Simulation summary

Task: estimate the PBEsol result for M'-type lutetium orthotantalate.
Answer: volume 11.8 Å³ per atom
Experiment gives it a volume of 11.92 Å³/atom (diffraction).

Q: What does PBEsol give for LuMn$_{2}$O$_{6}$ in P-31m, no. 162?
A: The volume is 10.7 Å³ per atom.

Q: What does vdW-DF3-opt1 give for LiAgGa2Te4 in I-4 (+2.4% uniaxial strain along [110])?
A: The volume is 30.1 Å³ per atom.

Q: What does LDA give for CuHg$_{2}$GaTeS$_{3}$ in P1, no. 1?
A: The volume is 22.9 Å³ per atom.

Task: estimate the LC-ωPBE result for Pb$_{2}$Ge$_{2}$STe$_{3}$ in R3m, no. 160.
Answer: volume 29.4 Å³ per atom

Q: What does PBEsol give for SrTe$_{2}$ in I4/mcm, no. 140?
A: The volume is 33.5 Å³ per atom.

Task: estimate the r²SCAN+SOC result for CdHg$_{3}$ZnSe$_{5}$ in Imm2, no. 44 (4 GPa).
Answer: volume 26.0 Å³ per atom

Q: What does HSE06 give for Ca2MgN6C6O6 in R-3?
A: The volume is 10.2 Å³ per atom.